We ran PET-OMat-S (machine-learned potential) on YInScAlN4 (Cm) and found that its G_VRH is 45.47 GPa, its polycrystalline Young's modulus (Hill) is 122.0 GPa, its frequency of the highest optical mode at Γ in the computed cell is 635.8 cm⁻¹, its Poisson's ratio from the Hill-averaged bulk and shear moduli is 0.342, its longitudinal sound velocity vl (polycrystalline) is 6.375 km s⁻¹ and its polycrystalline shear wave velocity is 3.124 km s⁻¹.
We ran HSE06@PBE on a two-dimensional crystal of ordered In0.5Ga0.5S (R3m, rhombohedral) (1 layer thick) and found that its calculated minimum direct band gap is 2.963 eV.
When a two-dimensional crystal of LaCI (C2/m, monoclinic) (1 layer thick) is calculated with PBE+D3(BJ), the electronic DOS in a window of about ±0.2 eV centered on the Fermi energy is 0.315 states/eV per atom.
When a two-dimensional crystal of ordered GeTe0.5Se0.5 (Pmc21, orthorhombic) (4 layers thick) is calculated with rev-vdW-DF2 (remark: doubtful), the electron affinity is 3.8 eV.
We ran GGA-PBE on a (100)-oriented Hf2GaSi surface (Pmn21, orthorhombic) (3.7 Å thin film) and found that its calculated bandgap is 0.0 eV.
We ran rigid-ion Morse (force field) on Co2TiSnO6 (R3, rhombohedral) and found that its G_VRH is 66.24 GPa, its polycrystalline Young's modulus (Hill) is 172.9 GPa, its stiffness matrix element C11 is 296.8 GPa, its stiffness matrix element C12 is 116.7 GPa, its stiffness matrix element C13 is 73.88 GPa and its stiffness matrix element C33 is 230.0 GPa.
When Ti3NbN4 (Cmmm, orthorhombic) is calculated with r²SCAN, the electronic DOS in a window of about ±0.4 eV centered on the Fermi energy is 0.427 states/eV per atom.
When Ca6SnGeO2 (Fm-3m, cubic) is calculated with SevenNet-0 (machine-learned potential), the G_VRH is 32.21 GPa, the polycrystalline Young's modulus (Hill) is 80.88 GPa, the frequency of the highest optical mode at Γ in the computed cell is 330.5 cm⁻¹, the ΔE_mix vs. Pm-3m Ca3SnO and Pm-3m Ca3GeO is -0.956 meV per atom, the Poisson's ratio from the Hill-averaged bulk and shear moduli is 0.256 and the longitudinal sound velocity vl (polycrystalline) is 5.294 km s⁻¹.
We ran GGA-PBEsol on a (11-20)-oriented ordered Hg0.5Mg0.5Te surface (R3m, rhombohedral) (6.9 Å thin film) and found that its surface energy γ is 0.3 J/m^2.
We ran SevenNet-l3i5+D3(BJ) (machine-learned potential) on a two-dimensional crystal of germanium monophosphide (C2/m, monoclinic) (1 layer thick) and found that its cleavage energy is 0.5 J/m^2.
When TiSnSi2O8 (P3m1) is calculated with MACE-MPA-0 (machine-learned potential) (remark: doubtful: the cell and its end members may not have kept one structure), the ΔE_mix vs. P3m1 TiSi3O8 and P3m1 TiSn3O8 is 14.93 meV per atom.
When α-zirconium monosilicide (-0.75% biaxial strain in the (010) plane) is calculated with r²SCAN, the electronic DOS in a window of about ±0.4 eV centered on the Fermi energy is 0.288 states/eV per atom.
We ran GGA-PBE on the (110) surface of tetragonal LaC2 (I4/mmm) (11.2 Å film) and found that its avg. NN distance rNN is 1.744 Å, its extent of the slab's atomic coordinates along the surface normal is 8.456 Å and its minimum distance between any two atoms is 1.288 Å.
When a (001)-oriented RuCu2 surface (I4/mmm, tetragonal) (17.5 Å thin film) is calculated with PET-MAD-S 1.6 (machine-learned potential), the surface energy γ is 1.9 J/m^2.
We ran BLYP on the point defect Mn_Cr (site 3 of 3) in Ti3Cr3C2N4 (P3m1, trigonal) (11.1% Mn doping) (remark: doubtful) and found that its electronic DOS in a window of about ±0.4 eV centered on the Fermi energy is 0.495 states/eV per atom, its spin polarisation in the vicinity of the Fermi level is 19.48 %, its total magnetic moment per cell is 17.06 μ_B and its highest spin magnetic moment among all atomic sites is 2.083 μ_B.
When chalcopyrite cadmium silicon diarsenide is calculated with WC, the calculated bandgap is 0.5 eV. In experiments on it, the band gap is 1.55 eV.
We ran GGA-PBEsol on a (100)-oriented ordered W0.5Mo0.5N surface (Pmm2, orthorhombic) (7.1 Å thin film) and found that its work function Φ is 4.5 eV.
When a (001)-oriented MoGeSi surface (Cmcm, orthorhombic) (9.3 Å thin film) is calculated with r²SCAN (remark: doubtful: it includes the strain energy of another functional's geometry), the surface energy γ is 2.0 J/m^2.
When the point defect v_Mo^{0} in ordered W0.8Mo0.2N (P-6m2, hexagonal) (cell size N_atoms = 40) is calculated with r²SCAN, the electronic DOS in a window of about ±0.4 eV centered on the Fermi energy is 0.437 states/eV per atom.
We ran GGA-PBE on the point defect v_Ge^{0} (site 2 of 2) in HfZrGe2O8 (I-4, tetragonal) (pure-element reservoirs, 24-atom supercell) and found that its defect formation enthalpy ΔHf is 11.4 eV.
We ran GGA-PBE on the point defect v_O^{0} in ordered Sn0.5Si0.5O2 (I41/amd, tetragonal) (cell size N_atoms = 36) and found that its calculated maximum gap around the Fermi energy is 1.756 eV and its calculated electronic gap between occupied and empty levels is 1.756 eV.
When the point defect Va_Ti^{0} in TiVSi4 (P2/c, monoclinic) (pure-element reservoirs, 24-atom supercell) is calculated with GGA-PBEsol (remark: doubtful: it includes the strain energy of another functional's geometry), the defect formation enthalpy ΔHf is 3.3 eV.
We ran LDA on molybdenum(IV) selenide (Cm, monoclinic) and found that its volume per atom is 20 A^3/atom.
We ran HSEsol on Mg5ZnO6 (Cmmm, orthorhombic) and found that its calculated maximum gap around the Fermi energy is 4.579 eV and its calculated electronic gap between occupied and empty levels is 4.579 eV.
When a (010)-oriented ordered In0.5Al0.5N surface (Pmc21, orthorhombic) (17.4 Å thin film) is calculated with GGA-PBE, the electron affinity is 4.2 eV.
When Hf2MoWO10 (Cm, monoclinic) is calculated with CHGNet 0.3.0 (machine-learned potential), the frequency of the highest optical mode at Γ in the computed cell is 910.1 cm⁻¹ and the ΔE_mix vs. Pm HfMoO5 and Pm HfWO5 is -1.603 meV per atom.
We ran GGA-PBE on a (100)-oriented zirconium oxide surface (Pca21, orthorhombic) (10.5 Å thin film) (remark: doubtful: it includes the strain energy of another functional's geometry) and found that its surface energy γ is 1.1 J/m^2. In the lab, ZrO2 (monoclinic, P21/c) shows a mean surface energy of 3.4 J/m² (surface enthalpy, anhydrous surface, averaged over facets, calorimetry on nanoparticles).
When a (001)-oriented film of indium monoiodide (~12 Å thick) is calculated with r²SCAN, the electron affinity is 3.5 eV.
When the (010) surface of InGaAlAs3 (Imm2) (10.4 Å film) is calculated with r²SCAN (remark: doubtful: it includes the strain energy of another functional's geometry), the surface energy γ is 0.7 J/m^2.
We ran PBE+D3(BJ) on a two-dimensional crystal of PbTiCl6 (R3, rhombohedral) (1 layer thick) and found that its cleavage energy is 0.2 J/m^2.
We ran GGA-PBE on a (110)-oriented niobium metal surface (7.0 Å thin film) and found that its avg. NN distance rNN is 2.808 Å, its extent of the slab's atomic coordinates along the surface normal is 4.542 Å and its minimum distance between any two atoms is 2.808 Å.
When CuZnSn (Fmmm, orthorhombic) is calculated with PET-MAD-S 1.6 (machine-learned potential), the bulk modulus K is 66 GPa.